At the r²SCAN+rVV10 level, CsRbSnClF3 (Pnma) shows a volume of 24 Å³ per atom.
According to r²SCAN+rVV10, SmAgS2 (R-3m) has a volume of 22 Å³ per atom.
According to r²SCAN, Li5HgBi (R3m) has a volume of 18 Å³ per atom.
According to r²SCAN, NbN (R-3m) has a volume of 11 Å³ per atom. As measured, NbN (Fm-3m) has a volume of 10.47 Å³/atom (diffraction).
According to r²SCAN, Li2BaBi2 (P4/nmm) has a volume of 28 Å³ per atom.
According to HSE06, SrCaPt (Pnma) has a volume of 29 Å³ per atom.
According to GGA-PBEsol, SrMg3Tl (P4/nmm) has a volume of 27 Å³ per atom.
At the r²SCAN level, B1 scandium antimonide shows a volume of 25 Å³ per atom. As measured, ScSb (Fm-3m) has a volume of 25.05 Å³/atom (diffraction).
According to r²SCAN, MoTc3Al2B4 (Cmcm) has a volume of 10 Å³ per atom.
According to r²SCAN+rVV10, K3PO2S2 (Cmc21) has a volume of 23 Å³ per atom.
At the r²SCAN level, Li2Tm2Zn15 (R-3m) shows a volume of 15 Å³ per atom.
According to r²SCAN, potassium graphite (Pmmm) has a volume of 13 Å³ per atom.
According to r²SCAN, Mo2ReAlSi5 (Fmm2) has a volume of 13 Å³ per atom.
At the r²SCAN level, V2Al (I4/mmm) shows a volume of 14 Å³ per atom.
At the r²SCAN level, HBO2 (R-3m) shows a volume of 6 Å³ per atom. Experimentally, HBO2 (P21/c) has a volume of 8.79 Å³/atom (183 K, diffraction).
At the optB86b-vdW level, AgTiO2F (I4/mcm) shows a volume of 12 Å³ per atom.
At the r²SCAN+rVV10 level, defect stannite HgIn2Te4 shows a volume of 35 Å³ per atom. In experiments on HgIn2Te4 (I-4), the volume is 33.81 Å³/atom (diffraction).
According to r²SCAN, TlSO3Cl (P-3m1) has a volume of 26 Å³ per atom.
At the r²SCAN+rVV10 level, NaSi3BO8 (P-1) shows a volume of 11 Å³ per atom. In experiments on NaSi3BO8 (P-1), the volume is 11.30 Å³/atom (diffraction).
At the r²SCAN+rVV10 level, Hg2SnCl4 (I4/m) shows a volume of 28 Å³ per atom.
According to r²SCAN, ordered BSe0.5S0.5 (R-3m) has a volume of 16 Å³ per atom.
According to rev-vdW-DF2, SnI2Cl6 (Cm) has a volume of 36 Å³ per atom.
According to r²SCAN, MnPt4 (I4/m) has a volume of 15 Å³ per atom.
According to r²SCAN, LaPd2Ga2 (I4/mmm) has a volume of 20 Å³ per atom.